Computed values

SevenNet-0 (machine-learned potential) run on CuInO2 (copper indium oxide) in R3m finished: volume = 14.2 A^3/atom [experimental value: CuInO2 (R-3m): volume 13.60 Å³/atom (diffraction)]
LAK run on RuNiCu3 in I4mm finished: computed bandgap energy = 0.00 eV
DFT-PBE run on rhombohedral BiAlO3 in R3c, under 2.5 GPa finished: computed direct band gap = 2.994 eV
DFT-PBE run on HfZrTi2O8 in Pm finished: volume = 11.1 A^3/atom
DFT-PBEsol run on Sr2TiReO6 in Fm-3m finished: DOS near E_F (about ±0.2 eV) = 0.409 states/eV per atom, spin polarisation in the vicinity of the Fermi level = 6.39 %, maximum atom-resolved spin moment = 0.105 μB
DFT-r2SCAN run on CaLaTi2O6 in Fm-3m finished: DOS near E_F (about ±0.2 eV) = 0.256 states/eV per atom
PET-MAD-S 1.6 (machine-learned potential) run on Pb2O3 (lead sesquioxide) in P21/c, +3.6% strain along the [100] axis, no transverse cell relaxation finished: E_strain = 8.316 meV per atom, uniaxial stress σ (positive in tension) = 4.543 GPa
revPBE run on Ga7P4As3 in R3, +1% biaxial (0001) strain at constant perpendicular cell length finished: computed bandgap energy = 1.16 eV
DFT-r2SCAN run on FeB2 (iron diboride) in Pnma, +2% isotropic strain within the (010) plane finished: lattice parameter along the a axis = 4.888 Å, cell parameter along the b axis = 4.744 Å, lattice constant c = 3.790 Å, D_calc = 5.855 g/cm³, mean nearest-neighbour distance = 1.828 Å, minimum distance from B to its nearest neighbors = 1.730 Å
PET-OMat-S (machine-learned potential) run on Li2InBi in Fm-3m, at 2 GPa finished: volume = 21.1 A^3/atom
DFT-PBE run on FeCoPtNi5 in P4/mmm, +2.4% uniaxial strain along [110], other dimensions held finished: mean nearest-neighbour distance = 2.524 Å, minimum distance from Ni to its nearest neighbors = 2.517 Å, distance from Ni to its farthest first-shell neighbor = 2.608 Å
DFT-PBEsol run on ordered Sn0.25Ge0.5Si0.25O2 in P2/m, +1% biaxial (001) strain at constant perpendicular cell length finished: mean nearest-neighbour distance = 1.878 Å, minimum distance from Si to its nearest neighbors = 1.791 Å, distance from Si to its farthest first-shell neighbor = 1.868 Å
DFT-PBEsol run on epsilon-iron monosilicide in P213 finished: v_L (polycrystal) = 8.253 km s⁻¹, transverse acoustic velocity v_T in polycrystalline form = 4.839 km s⁻¹, θ_D^el = 725.0 K [experimental value: Debye temperature 515 K (calorimetric)]
DFT-r2SCAN run on δ-tungsten mononitride in P-6m2 finished: DOS near E_F (about ±0.2 eV) = 0.483 states/eV per atom, avg. Fermi velocity v_F = 7.349 10⁵ m/s
DFT (LDA) run on TaPtSe4 in P2/m finished: volume = 21.3 A^3/atom
DFT-PBE run on ordered Ca3Si0.5Ge0.5O in Imm2, +0.8% [100] uniaxial strain finished: E_strain = 0.426 meV per atom, uniaxial stress σ (positive in tension) = 0.901 GPa